DFT results

compound  space group  system  functional  result  experiment
GeSe2Sr  Cm  -  LDA  formation energy -1.1 eV/atom  -
As4Ga6InSb3  Cm  -  PBEsol  volume 26 Å³/atom  -
AlGeO8Sc3  Cm  -  r2SCAN  mean distance from the Sc site to its first shell of neighbours 2.051 Å  -
ScSe2  P-1  -  MS-B86bl  calculated band gap 0.5 eV  -
Al2AsIn2N3  Pm  -2% biaxial strain in the (001) plane  HSE06  volume 15 Å³/atom  -
Nb2FePtSn2  I-42d  -3% biaxial strain in the (100) plane  r2SCAN  volume 18 Å³/atom  -
AsAuNaRb  Ama2  -  r²SCAN+D4  formation energy -0.5 eV/atom  -
K2TeO4  I4/mmm  -  LDA  volume 14 Å³/atom  K2TeO4 (Pnma): volume 18.52 Å³/atom (diffraction)